First-principles data

* Ca2Ir [I4/mcm], (100) surface plane: PBE work function φ 2.5 eV
* CdTe with 25% MgTe, doped with 10^16.7 cm⁻³ Na and 10^17.4 cm⁻³ O, grown at 700 °C with anion share 0: VASP (PBEsol) acceptor ionization energy E_A 0.0892 eV
* Sc2CSe [P63/mmc]: r2SCAN mean atomic volume 16 Å³/atom
* LaCoNi [Imma]: r2SCAN mean atomic volume 16 Å³/atom
* ThRu2Ge2 [I4/mmm]: r2SCAN E_f -0.7 eV per atom
* Li5ReO6 [C2/m]: r2SCAN+rVV10 magnetization M 0.0 μ_B/atom
* Nd2O2Te [I4/mmm]: r2SCAN bulk modulus 78 GPa
* CsPd4Sb4 [P2/m]: r2SCAN+rVV10 theoretical density 5.96 g/cm3, signed distance to the hull of all other phases (positive above) 161 meV per atom, cohesive energy (E_coh) 3.64 eV per atom, electronic density of states at the Fermi level N(E_F) 0.30 per eV per atom
* ThSi2 [I41/amd]: r2SCAN mean atomic volume 21 Å³/atom [lab value: volume = 20.35 Å³/atom (diffraction)]
* SrAg2Si2 [I4/mmm], (103) surface plane: PBE specific surface energy 0.9 J m-2
* Pt5Ga [P-62m]: r2SCAN mean atomic volume 15 Å³/atom
* B33 HfNi [Cmcm]: r2SCAN E_f -0.5 eV per atom [lab value: formation enthalpy = -96.6 kJ/mol (298 K, direct synthesis calorimetry)]
* Sr2GaTaO6 [I4/m]: G₀W₀@r2SCAN minimum direct gap from r²SCAN-based G₀W₀ 6.32 eV, minimum direct gap minus fundamental gap from G0W0 on top of r2SCAN 0.00 eV
* Y2O2(CO3) [C2/c]: r2SCAN calculated bandgap energy 5.0 eV
* CsTa3Se6 [P-31m], (11-20) surface plane: PBE (remark: perhaps lowered by a distortion) specific surface energy 0.2 J m-2
* IrB3S3 [R3m]: r2SCAN mean atomic volume 12 Å³/atom
* NbOBr2F [Cmcm]: r2SCAN+rVV10 theoretical density 4.00 g/cm3, signed distance to the hull of all other phases (positive above) -11 meV per atom, cohesive energy (E_coh) 4.85 eV per atom
* Y2Rh2In [P4/mbm]: r2SCAN E_f -0.8 eV per atom
* La2Be3Si [P6/mmm]: r2SCAN mean atomic volume 20 Å³/atom
* Co2ZnGa [I4/mmm]: r2SCAN magnetization M 0.0 μ_B/atom
* MgGa2Se4 [I-4]: r2SCAN+rVV10 magnetization M 0.0 μ_B/atom
* Li13Al5GeO16 [P1]: a learned potential, on a structure that the potential relaxed and DFT didn't MLIP-relaxed volume (no DFT relaxation) 9.60 Å³/atom, energy of formation ΔE_f from a machine-learned interatomic potential at the geometry optimized with that potential rather than DFT -2.696 eV per atom, ΔE_MLIP vs. competing phases (MLIP-relaxed, not DFT-relaxed) 38 meV per atom
* CuAlO2, doped with 10^20.3 cm⁻³ Mg and 10^16 cm⁻³ Ag, grown at 1100 °C with anion share 1 and copper share 0.9: VASP (PBEsol with hybrid band edges) log10(compensating charge concentration [cm^-3]) 18.71, supersaturation Δμ -0.0367 eV
* CsInSiO4 [Imm2]: G₀W₀@r2SCAN calculated G₀W₀ quasiparticle band gap 5.64 eV
* Ge: germanium with 4 O and 1 Sn added, and 1 Ge removed, structure 1abbd4: r2SCAN E_rel (start = 0) -0.66 eV
* Pa2SbTe [Fm-3m], spin-unpolarized: r2SCAN+rVV10 theoretical density 11.62 g/cm3, cohesive energy (E_coh) 5.39 eV per atom, electronic density of states at the Fermi level N(E_F) 2.14 per eV per atom
* Sr3Ga2O5Se [P4/mmm]: r2SCAN mean atomic volume 15 Å³/atom
* LiCrGeO4 [P2/m]: r2SCAN+U theoretical density 5.23 g/cm3, signed distance to the hull of all other phases (positive above) 150 meV per atom [lab value: LiCrGeO4 (spinel, Fd-3m): density = 4.72 g/cm³ (X-ray density)]
* PbOF [P2/c], (010) surface plane: optB86b-vdW E_vac − E_VBM 7.5 eV
* YScAu2 [Fm-3m], compare: mixture: BEEF-vdW E_f (BEEF-vdW) -0.779 eV per atom, BEEF-vdW ensemble spread in E_form 0.157 eV per atom, spread of ΔE = E − E(competing-phase mixture) 17 meV per atom, proportion of ensemble members predicting it to be more stable than the competing-phase mixture 7 %
* YTa5Ru4 [P4/mmm], (001) surface: r2SCAN specific surface energy 1.5 J m-2
* Co Σ5(310) STGB with Ta segregation: PBE grain boundary energy 0.340 J m-2, grain-boundary segregation energy E_seg -1.12 eV per solute, embrittling energy -0.921 eV per solute, segregation energy of the least favorably bound solute -1.12 eV